DFT results

- L12 AuCu3 [Pm-3m, #221], +1% strain applied along the [001] axis: PBEsol calculated E_gap 0.00 eV; vs experimental value: unstrained AuCu3 (Pm-3m): band gap 0 eV (a metal, no gap)
- Y2InGaO6 [P-6m2], on the lattice of Sc2InGaO6: PBEsol average nearest-neighbor distance 2.004 Å, mean distance between the yttrium site and the 6 closest atoms 2.207 Å
- K3P [P63/mmc]: PW91 mean atomic volume 36.0 Å3/atom
- TaNbCN [P-6m2], +2% biaxial strain in the (0001) plane: PBEsol mean atomic volume 11.3 Å3/atom
- ordered Hf0.5Ti0.5S2 [P-4m2, #115], external pressure of 8 GPa: PBE (V − V_0)/V_0 -7.210 %
- 1T-HfSe2 [P-3m1, #164], external pressure of 4 GPa: optB86b-vdW mean atomic volume 22.7 Å3/atom
- AgBiO2 [C2/m]: r²SCAN calculated E_gap 1.41 eV
- SSeZr, atomically thin sheet: LDA (remark: doubtful) ionization potential (IP) 6.47 eV
- Al4Ni3Pt [P4/mmm, #123], -3% strain applied along the [110] axis: SevenNet-0 (machine-learned potential) energy relative to the unstrained structure 3.725 meV atom⁻¹, uniaxial stress (+ tensile, − compressive) -3.185 GPa
- Mo2S6W [Cm, #8], (001)-plane biaxial strain: +1.5%: PBE0@PBE calculated E_gap 1.80 eV
- wurtzite BP [P63mc]: HSE06+D3(BJ) calculated E_g^dir 3.643 eV; vs experimental value: BP (F-43m): smallest direct gap 4.25 eV (film, photo- and electroreflectance)
- B2 AlRu, +1.2% strain applied along the [001] axis: PBE electronic density of states near the Fermi level (within about 0.2 eV) 0.808 states/eV per atom, Fermi-surface average of v_F 5.446 10⁵ m/s, energy relative to the unstrained structure 1.333 meV atom⁻¹, uniaxial stress (+ tensile, − compressive) 2.635 GPa
- ordered In0.5Ga0.5P0.5As0.5 [P-4m2, #115], (110)-plane biaxial strain: -3.6%: HSE06@PBE calculated E_g^dir 0.979 eV
- Mo3TaTe8, atomically thin sheet: r²SCAN+rVV10 calculated E_gap 0.00 eV
- GaSb [P63mc, #186], in the unit cell of InSb: PBE+D3 Hill-averaged shear modulus G_H 22.41 GPa, isotropic Young's modulus in the Voigt–Reuss–Hill (VRH) scheme 47.55 GPa, C11 49.80 GPa, C12 4.07 GPa, C13 -0.25 GPa, C33 55.64 GPa; vs experimental value: unstrained GaSb (F-43m): shear modulus 34 GPa (polycrystal, 298 K); unstrained GaSb (cubic, F-43m): Young's modulus 76 GPa (298 K)
- AgPt [P-6m2, #187], uniaxial [0001] strain of +2.25%, laterally clamped: PET-OMat-S (machine-learned potential) energy relative to the unstrained structure 5.929 meV atom⁻¹, uniaxial stress (+ tensile, − compressive) 4.971 GPa
- AlSc3Si [Pm-3m, #221]: PBE ΔE_f -0.15 eV atom⁻¹
- CrMoNi2 [P4/mmm, #123]: WC (remark: doubtful) electronic density of states near the Fermi level (within about 0.2 eV) 1.179 states/eV per atom, Fermi-surface average of v_F 2.893 10⁵ m/s
- ordered In0.5Al0.5As0.25Sb0.75 [Pmm2, #25], (100)-plane biaxial strain: -1.6%: PET-OMAD-S (machine-learned potential) lowest Γ-point phonon frequency excluding acoustic modes (imaginary reported as negative) 38.34 cm⁻¹
- MnCoPt3Ni3 [P-4m2], -2.25% biaxial strain in the (001) plane, other dimensions held: r²SCAN magnetic moment per atom 0.19 Bohr magnetons per atom
- RbYF4 [R-3m], on the lattice of KYF4: PBEsol average nearest-neighbor distance 2.274 Å, mean distance between the rubidium site and the 6 closest atoms 2.655 Å
- rhombohedral BiFeO3, +3.6% biaxial (0001) strain at constant perpendicular cell length: PBEsol maximum local spin moment 3.682 μ_B, avg. in-plane stress (+ = tension) 10.57 GPa; vs experimental value: unstrained BiFeO3 (R3c): ordered moment 3.75 μB (for Fe)
- AlAs6Ga2In3 [P3m1, #156]: PET-OMat-S+D3(BJ) (machine-learned potential) C44 24.64 GPa, Voigt-Reuss-Hill Poisson ratio ν_VRH 0.292, Vickers hardness (empirical model) 4.406 GPa, longitudinal sound speed in the polycrystalline material 4.385 km/s, transverse wave speed c_T in a polycrystalline solid 2.375 km/s, θ_D^el 267.4 K
- In6MoO12 [R-3, #148]: CHGNet 0.3.0 (machine-learned potential) B_0 133 GPa